DFT results

## tetragonal TaZrSi (P4/nmm, tetragonal)
r²SCAN results
remark: doubtful
density of states within about 0.2 eV of the Fermi energy: 0.361 states/eV per atom

## rhombohedral Sc2MgGeO6 (R-3, rhombohedral), at the lattice parameters of MgY2GeO6
r²SCAN results
calculated VBM–CBM gap: 4.9 eV

## trigonal WNbSSe3 (P3m1, trigonal)
LDA results
density of states within about 0.2 eV of the Fermi energy: 0.517 states/eV per atom

## monoclinic AlNaS2 (C2/c, monoclinic)
DD-RSH-CAM results
calculated smallest valence-to-conduction band gap at the same k-point: 5.585 eV

## GaAl4P2As3 (I-4m2), -1.5% uniaxial strain along [110]
GGA-PBEsol results
static relative permittivity: 12

## orthorhombic ZnCdMg2Se4 (Amm2, orthorhombic)
PET-OMAD-S+D3(BJ) (machine-learned potential) results
volume: 25 Å³ per atom

## orthorhombic AuKO2 (Cmcm, orthorhombic), +1.5% (001) biaxial strain
PET-OMAD-S (machine-learned potential) results
volume: 20 Å³ per atom
experimental value: unstrained AuKO2 (Pmmm): volume = 15.75 Å³/atom (diffraction)

## orthorhombic ZnMg4Ag (Cmmm, orthorhombic)
HSE results
calculated VBM–CBM gap: 0.0 eV

## Mg4HgSeTe4 (I-4)
WC results
directionally averaged hole effective mass (harmonic mean): 0.409 m_0

## YHfAl (P4/nmm)
GGA-PBEsol results
lowest optical phonon frequency at Γ (imaginary shown as negative): 69.08 cm^-1
ρab (phonon-limited, 300 K): 76.03 μΩ-cm
phonon resistivity ρph parallel to c at T = 300 K: 88.30 μΩ-cm
λep: 0.479
electron mean free path at 300 K: 2.661 nm

## monoclinic InAlAg2MgSr (C2/m, monoclinic)
r²SCAN results
formation energy from the elements: -0.3 eV/atom

## orthorhombic CaBaSi (Pnma, orthorhombic)
r²SCAN results
remark: without LO-TO splitting
top zone-centre optical mode: 230 cm^-1

## tetragonal ZrCs2Br5I (I4mm, tetragonal), -0.8% (100) biaxial strain
rev-vdW-DF2 results
volume: 37 Å³ per atom

## monoclinic Ir2ZrSSe5 (Cm, monoclinic), at 1.5 GPa
optPBE-vdW results
density of states within about 0.2 eV of the Fermi energy: 0.501 states/eV per atom

## NiPd4Al5 (P4/mmm), on the lattice of NiCu4Al5
GGA-PBEsol results
density of states within about 0.2 eV of the Fermi energy: 0.317 states/eV per atom

## monoclinic Cd4Mg2SeSTe4 (Cm, monoclinic)
LDA results
volume: 30 Å³ per atom

## tetragonal In2Ni4Ti4SbP (I-4, tetragonal)
r²SCAN results
electron effective mass m*: 0.59 m_0

## fcc Ag, +0.8% [111] uniaxial strain
SCAN results
volume: 17 Å³ per atom
experimental value: unstrained Ag (Fm-3m): volume = 16.87 Å³/atom (diffraction)

## MgCu2GeSe4 (I-42m), +3% uniaxial strain along [001]
r²SCAN results
lowest optical phonon frequency at Γ (imaginary shown as negative): 62.03 cm^-1

## tetragonal RbCl2 (I4/mmm, tetragonal)
r²SCAN results
lowest optical phonon frequency at Γ (imaginary shown as negative): 26.93 cm^-1

## monoclinic Ga2In2AsP2Sb (P2, monoclinic), +2% (100) biaxial strain
r²SCAN results
lowest optical phonon frequency at Γ (imaginary shown as negative): 59.23 cm^-1

## tetragonal NiFe5 (P4/mmm, tetragonal)
rev-vdW-DF2 results
remark: not the ground state
magnetic moment: 2.1 μB/atom

## Pd3Ni3Ge2Si (P-62m)
LDA results
density of states within about 0.2 eV of the Fermi energy: 0.286 states/eV per atom

## cubic CuAuBa2 (Fm-3m, cubic), at the lattice parameters of Ca2AuCu
HSE results
lowest optical phonon frequency at Γ (imaginary shown as negative): 78.31 cm^-1